Computed values

As measured, GeSe (Pnma) has a band gap of 1.2 eV (optical). At the HSE06+D3 level, germanium monoselenide (GeSe) [R3m] shows a calculated band gap of 0.6 eV.

When SrCO3 (strontianite, Pnma) is measured, the formation enthalpy is -1225.8 kJ/mol, or -2.5408 eV/atom (298 K). At the HSE06 level, calcite-type SrCO3 [R-3c] shows an energy of formation of -2.3 eV/atom.

According to r2SCAN, AgZnAuSiTe4 [I-4] has a net moment of 0.0 μB/atom.

At the r2SCAN level, LaNb3O9 [P-3c1] shows an energy of formation of -3.1 eV/atom.

According to r2SCAN+rVV10, Hf3W5Se10Cl6F6 [Amm2] has a density of 6.10 g/cm³, an energy above competing phases of 74 meV/atom and a cohesive energy of 5.20 eV/atom.

According to r2SCAN, Y5ThO9 [C2/m] has a net moment of 0.0 μB/atom.

According to r2SCAN, a (101)-oriented LaAlBr6 surface [Pnna] has a surface energy of 0.1 J/m2.

In the lab, NaTaO3 (Pnma) shows a volume of 11.74 Å³/atom (diffraction). According to r2SCAN, sodium tantalum oxide (NaTaO3) [R-3c] has a volume of 12 Å³/atom.

At the r2SCAN level, Mg4CdO5 [C2/m] shows a density of 4.77 g/cm³, an energy above competing phases of 61 meV/atom and a cohesive energy of 4.79 eV/atom.

According to r2SCAN+U, Sn4W4O17 [P1] has a shear modulus of 44 GPa and a Young's modulus of 109 GPa.

According to r2SCAN+rVV10, Na2Sr3LaCuZn4Si5 [P6_3mc] has a density of 4.24 g/cm³, an energy above competing phases of 38 meV/atom, a cohesive energy of 3.39 eV/atom and a states at Fermi level of 0.24 per eV per atom.

According to r2SCAN, Hg3O2F2 [P42/mbc] has a volume of 18 Å³/atom.

According to r2SCAN+rVV10, a (100)-oriented mercury indium sulfide thiospinel surface has a surface energy of 0.6 J/m2.

At the HSE06 level, Lu2BeO4 [Pnma] shows a calculated least direct gap of 5.64 eV.

At the r2SCAN level, SmFe2Si2 [I4/mmm] (no spin) shows a density of 6.95 g/cm³ and a states at Fermi level of 0.64 per eV per atom.

At the r2SCAN level, double perovskite Sr2ScSbO6 [P2_1/c] shows a shear modulus of 89 GPa and a Young's modulus of 224 GPa.

At the r2SCAN level, Sc4Hf3ZrFe16 [R3m] shows a largest atomic moment of 2.49 μB, a magnetisation of 0.94 T, a size of the spin polarisation at Fermi level of 6 % and a lead of parallel spins over the best other order of 166 meV per magnetic atom.

At the r2SCAN+rVV10 level, Ba4TiBi4 [P4_2/nmc] shows a shear modulus of 15 GPa and a Young's modulus of 39 GPa.

According to r2SCAN+rVV10, Rb2Ca7 [P-3m1] has an energy of formation of 0.1 eV/atom.

At the r2SCAN+rVV10 level, K2MgSiTe2Se2 [P-421m] shows a density of 3.86 g/cm³, an energy above competing phases of 11 meV/atom and a cohesive energy of 3.40 eV/atom.

At the r2SCAN level, Hf4TiC4N [C2/m] shows a density of 11.50 g/cm³, an energy above competing phases of 28 meV/atom, a cohesive energy of 7.79 eV/atom and a states at Fermi level of 0.15 per eV per atom.

At the r2SCAN level, the (001) surface of UTaN3 [Pnma] shows a work function of 3.9 eV.

At the r2SCAN level, a dilute Cu dopant in ScTi2N [Cmmm] shows a heat of solution of Cu of 1.44 eV, a heat of solution of Cu at saturation of 2.01 eV, a change of volume by one atom of Cu of 11.8 Å³ and an excess of the heat at saturation over that from the element of 0.57 eV.

In experiments on Hg (R-3m), the volume is 23.35 Å³/atom (diffraction). At the r2SCAN+rVV10 level, α-elemental mercury [R-3m] shows a volume of 25 Å³/atom.

According to r2SCAN, CsTi9C6O6 [C2/m] has a net moment of 0.0 μB/atom.

According to r2SCAN, ZrTaSi2AsS [P4/nmm] has a mean surface energy of the equilibrium shape of 0.74 J/m², a share of the equilibrium shape on its main form of face of 67 %, a flatness of the equilibrium shape of 4.31, an elongation of the equilibrium shape of 1, a sphericity of the equilibrium shape of 0.66 and a formation energy of a 5 nm particle of -0.804 eV per atom.

According to r2SCAN+rVV10, against HSE06's band edges, interstitial H in Mg2SnSe2I2 [R-3m] has a defect's donor level, below the conduction-band bottom of 1.17 eV, a defect's acceptor level, above the valence-band top of 0.52 eV, a defect's deepest level, from the nearer band edge of 0.52 eV and a formation energy of interstitial H⁺ at the valence-band top of 1.44 eV.

At the r2SCAN level, Ba4Ca8H21F3 [P-62m] shows a net moment of 0.0 μB/atom.

At the derived from HSE06, and from the study of doping limits (r2SCAN+rVV10, against HSE06's band edges) level, Mg2GeTe4 [I-4] shows a span between the two doping limits of 1.11 eV.

According to r2SCAN, a (001)-oriented PdRuSbTe3 surface [P2_1] (slab: large) has an adsorption energy of OH by r2SCAN of 0.77 eV, an adsorption energy of OOH by r2SCAN of 3.90 eV and an adsorption energy of OH less that of OOH by r2SCAN of -3.13 eV.

At the r2SCAN level, a (112)-oriented Mn2FeRh3Sb2 surface [P-4m2] shows a surface energy of 1.3 J/m2.

At the r2SCAN level, the point defect H_i in Y6Mg22Zr [R3m] shows a binding energy of one added H atom of 1.20 eV, a volume that one added H atom takes up of 0.5 Å³ and a change of the cell's net moment with one H atom added of -0.51 μB.